Simulation summary

* cadmium telluromolybdate (space group No. 113): HSE06 hybrid DFT unit-cell edge length a 5.279 angstrom, c 9.383 angstrom; vs observed: a = 5.284, c = 9.059 Å (diffraction)